Computed values

- rhombohedral HfWTi3C5 (R3m), biaxially strained by -1.5% in the (0001) plane: r²SCAN density of electronic states g(E) within roughly 0.2 eV on either side of the Fermi level 0.186 states/eV per atom
- rhombohedral antimony (R-3m), [11-20] axis strained by +1%, remaining dimensions unchanged: GGA-PBE (remark: doubtful) density of electronic states g(E) within roughly 0.2 eV on either side of the Fermi level 0.058 states/eV per atom
- AlN (P63/mmc): PET-MAD-S 1.6 (machine-learned potential) heat of formation -1.34 eV atom⁻¹ [measured: AlN (hexagonal, P63mc): formation enthalpy -318 kJ/mol (298 K)]
- cubic titanium hydride: GGA-PBE density of electronic states g(E) within roughly 0.2 eV on either side of the Fermi level 0.565 states/eV per atom, average electron speed at the Fermi level 1.935 10⁵ m/s, free-carrier plasma energy averaged over all directions 2.937 eV, bulk resistivity × MFP, directional mean 10.67 10⁻¹⁶ Ω m²
- palmierite-type Ba3Nb2O8 (R-3m), +5.4% shear strain between [0001] and [1-100]: optB88-vdW computed VBM–CBM gap 4.70 eV
- WHfS4 (R3m), on the lattice of WMoS4: vdW-DF density of electronic states g(E) within roughly 0.2 eV on either side of the Fermi level 0.126 states/eV per atom
- cubic indium nitride, biaxially strained by -2% in the (001) plane: GGA-PBEsol strain energy 5.701 meV per atom, avg. in-plane stress (+ = tension) -2.873 GPa
- rhombohedral ordered Na0.5Li0.5NbO3 (R3), biaxially strained by -0.75% in the (11-20) plane: GGA-PBEsol CBM effective mass 1.22 m_e
- rutile VO2 (P42/mnm): r2SCAN+rVV10 density of electronic states g(E) within roughly 0.2 eV on either side of the Fermi level 0.448 states/eV per atom, spin polarisation of the electronic states near the Fermi level 100 %, largest on-site spin moment 1.113 Bohr magnetons
- NaCl-type strontium selenide: GGA-PBE isotropic shear modulus μ (Hill approximation) 26.97 GPa, Hill-averaged Young's modulus 66.41 GPa, elastic stiffness constant C11 92.70 GPa, elastic stiffness constant C12 15.42 GPa, elastic stiffness constant C44 21.13 GPa
- trigonal Cu2FeSSe2 (P3m1), -1% strain applied along the [11-20] axis: PET-OMat-S (machine-learned potential) strain energy -0.723 meV per atom, uniaxial stress (+ tensile, − compressive) -0.406 GPa
- Nb2W3C2N3 (Pm): DFT-LDA density of electronic states g(E) within roughly 0.2 eV on either side of the Fermi level 0.178 states/eV per atom
- rhombohedral ordered Mg0.5Zn0.5O (R-3m), biaxially strained by -1% in the (0001) plane: DFT-LDA unit-cell edge length a 2.944 Å, cell length c 14.54 Å, ρ 5.555 g/cm³, mean nearest-neighbor separation 2.077 Å, minimum first-shell distance around Zn 2.108 Å, first-shell Zn bond distance (max.) 2.108 Å
- wurtzite H4NF: GGA-PBEsol average volume per atom 10.0 Å³/atom [measured: volume 10.17 Å³/atom (diffraction)]
- Hg4Se3Te (Pmm2): PBEsol+D3(BJ) (remark: doubtful: it includes the strain energy of another functional's geometry) heat of formation -0.09 eV atom⁻¹
- trigonal ordered In0.5Ga0.5N (P3m1), +1.5% strain applied along the [1-100] axis: revPBE+D3(BJ) average volume per atom 13.5 Å³/atom
- Sc3InAl2N6 (Cm), +1.5% biaxial strain in the (001) plane: GGA-PBEsol (remark: doubtful) reciprocal of the direction-averaged inverse hole effective mass 0.630 m_e
- monoclinic Sn5Si6 (C2/c): GGA-PBEsol computed VBM–CBM gap 0.00 eV
- L10 MnNi (P4/mmm), at 12 GPa: GGA-PBE (remark: doubtful: the run may have ended in a false, metastable or unconverged electronic or spin state) unit-cell edge length a 2.473 Å, cell length c 3.556 Å, ρ 8.674 g/cm³, mean nearest-neighbor separation 2.473 Å, minimum first-shell distance around Mn 2.473 Å, first-shell Mn bond distance (max.) 2.494 Å [measured: MnNi (P4/mmm) at ambient pressure: a = 2.61, c = 3.49 Å (diffraction)]
- HfTiC (R3m), +1% biaxial strain in the (0001) plane: DFT-LDA density of electronic states g(E) within roughly 0.2 eV on either side of the Fermi level 0.607 states/eV per atom, average electron speed at the Fermi level 3.168 10⁵ m/s
- tetragonal tantalum digermanide (I4/mmm), +1% strain applied along the [100] axis: GGA-PBEsol density of electronic states g(E) within roughly 0.2 eV on either side of the Fermi level 0.271 states/eV per atom, average electron speed at the Fermi level 7.923 10⁵ m/s, strain energy 1.042 meV per atom, uniaxial stress (+ tensile, − compressive) 2.065 GPa
- hexagonal Ba2Mn2Bi2O (P63/mmc): HSEsol (remark: not the ground state) net magnetization 1.43 Bohr magnetons per atom
- orthorhombic ordered CdS0.5Se0.5 (Pmc21), Pmc21 configuration, 25% heteroatomic pairs: GGA-PBEsol (remark: doubtful: it includes the strain energy of another functional's geometry) heat of formation -0.57 eV atom⁻¹
- rhombohedral strontium titanate (R3m): GGA-PBE average volume per atom 12.3 Å³/atom [measured: SrTiO3 (Pm-3m): volume 11.85 Å³/atom (diffraction)]
- rhombohedral sodium bismuth sulfide (R-3m), [11-20] axis strained by +3%, remaining dimensions unchanged: HSE03 computed Eg (direct) 2.068 eV [measured: NaBiS2 (alloy, Fm-3m): band gap 1.4 eV (nanostructure, optical absorption)]
- cubic MnZn3 (Pm-3m), in the unit cell of MnNi3: r²SCAN density of electronic states g(E) within roughly 0.2 eV on either side of the Fermi level 0.409 states/eV per atom, average electron speed at the Fermi level 5.913 10⁵ m/s, spin polarisation of the electronic states near the Fermi level -8.38 %, largest on-site spin moment 2.671 Bohr magnetons [measured: unstrained MnZn3 (α): ordered moment 2.5 μB (for Mn, neutron diffraction)]
- MgSiO3 (R3c): r2SCAN+rVV10 heat of formation -2.92 eV atom⁻¹ [measured: MgSiO3 (phase not stated): formation enthalpy -1548 kJ/mol (298 K)]
- monoclinic Al2SbBr (Cm): PBE+D3(BJ) average volume per atom 27.8 Å³/atom
- monoclinic AgAlSSe (Cc), biaxially strained by +1.5% in the (010) plane: HSE06@PBE computed VBM–CBM gap 2.46 eV
- hexagonal RbCdI3 (P63mc): DFT-LDA computed Eg (direct) 1.654 eV
- rhombohedral ordered Hg0.5Zn0.5S0.5Te0.5 (R3m): Stillinger-Weber (force field) average volume per atom 26.0 Å³/atom
- tetragonal barium aluminum tantalate (P4/mmm): GGA-PBE average volume per atom 13.3 Å³/atom